At the PET-OMAD-S (machine-learned potential) level, rhombohedral hafnium indium carbide (Hf2InC) (R3m, No. 160) shows a volume per atom of 17 A^3/atom. At the HISS+SOC level, tetragonal NbCu2 (I4/mmm, No. 139) shows a calculated energy gap of 0.0 eV. At the r²SCAN+rVV10 level, orthorhombic SrCaIr2Fe2Sn4 (C222, No. 21) (remark: not the ground state) shows a mean density of states in a window of roughly ±0.2 eV centred on E_F of 0.527 states/eV per atom, a spin polarization near E_F of -2.56 % and a largest on-site spin moment of 3.044 Bohr magnetons. At the DFT-PBEsol level, LaSc2Ga2N5 (R-3m) shows a formation energy per atom of -1.1 eV per atom. According to DFT-PBEsol, trigonal InGa3Sb4 (P3m1, No. 156) (remark: without LO-TO splitting) has a highest optical phonon frequency at Γ of 210 cm-1. At the revTPSS level, orthorhombic In2S2Te (Immm, No. 71) (remark: doubtful: it includes the strain energy of another functional's geometry) shows a formation energy per atom of -0.4 eV per atom. According to DFT-r2SCAN, tetragonal Sc3Ru2Ga (P4/mmm, No. 123) has a mean density of states in a window of roughly ±0.2 eV centred on E_F of 0.465 states/eV per atom, a ħω_p (directional average) of 5.260 eV, a free-carrier plasma energy in the ab plane of 5.778 eV, an unscreened plasma frequency along c of 4.028 eV, a bulk resistivity × MFP, directional mean of 11.19 10⁻¹⁶ Ω m² and an in-plane ρλ product of 9.412 10⁻¹⁶ Ω m². At the SevenNet-0 (machine-learned potential) level, orthorhombic Ti2NiB2 (Cmmm, No. 65) shows a volume per atom of 11 A^3/atom. According to DFT-r2SCAN, orthorhombic Zr2RuSi2 (Immm, No. 71) (-0.5% uniaxial strain along [001]) has an a-axis length of 3.836 Å, a length of lattice vector b of 5.290 Å, a unit-cell parameter c of 8.214 Å, a theoretical density of 6.768 g/cc, a mean nearest-neighbour distance of 2.559 Å and a shortest Si–neighbor distance in the first coordination shell of 2.396 Å. According to DFT-HSE06, monoclinic Mg4STe3 (Cm, No. 8) (+1% biaxial strain in the (001) plane) has a calculated minimum direct band gap of 2.731 eV. At the DFT-PBEsol level, tetragonal Ca3Li2Al (P4/mmm, No. 123) (remark: without LO-TO splitting) shows a highest optical phonon frequency at Γ of 268 cm-1. According to DFT-HSE06, Ti2Cu3Ga (P4/mmm) (remark: doubtful) has a mean density of states in a window of roughly ±0.2 eV centred on E_F of 0.366 states/eV per atom. At the optB88-vdW level, orthorhombic ZrMoSi (Fmmm, No. 69) shows a calculated energy gap of 0.0 eV. At the MS-PBEl level, orthorhombic Sn2Pb2S3Se (Pmmm, No. 47) shows a calculated energy gap of 0.0 eV. According to optPBE-vdW, Pb3Si4 (R-3m) has a mean density of states in a window of roughly ±0.4 eV centred on E_F of 0.142 states/eV per atom. At the PET-OMat-S (machine-learned potential) level, Pd3Ga2 (I4/mmm) shows a softest optical mode frequency at q = 0 (negative if unstable) of 64.42 cm-1. According to optB88-vdW, monoclinic WTlOBr4 (C2/m, No. 12) has a mean density of states in a window of roughly ±0.2 eV centred on E_F of 0.882 states/eV per atom. According to PET-OMAD-S+D3(BJ) (machine-learned potential), CuAlBr4 (I-4) has an incompressibility of 18 GPa. Measurements on unstrained Ta3Au (A15, Pm-3n) find a band gap of 0 eV (a metal, no gap). At the DFT-PBEsol level, A15 Ta3Au (+1% biaxial strain in the (001) plane) shows a calculated energy gap of 0.0 eV. At the DFT-HSE06 level, SrPtCu4 (P-6m2) shows a formation energy per atom of -0.3 eV per atom. Measurements on unstrained Sb2Te (P-3m1) find a = 4.272, c = 17.633 Å. At the r²SCAN+D3(BJ) level, hexagonal Sb2Te (+1% biaxial strain in the (0001) plane) shows an a-axis length of 4.350 Å, a unit-cell parameter c of 17.53 Å, a theoretical density of 6.434 g/cc, a mean nearest-neighbour distance of 2.992 Å, a shortest Te–neighbor distance in the first coordination shell of 3.014 Å and a maximum distance from Te to its first-shell neighbors of 3.173 Å. According to DFT-r2SCAN, cubic TiNbCr4 (F-43m, No. 216) (remark: without LO-TO splitting) has a highest optical phonon frequency at Γ of 416 cm-1. At the SCAN+rVV10 level, YAuSe2 (R-3m) shows a formation energy per atom of -1.3 eV per atom. Measurements on unstrained BaTiO3 (orthorhombic, Amm2) find a refractive index of 2.395 (at 589 nm, least principal value). At the DFT-r2SCAN level, BaTiO3 (Amm2) (+4.5% shear strain between [010] and [001]) shows a mean long-wavelength refractive index of 2.316.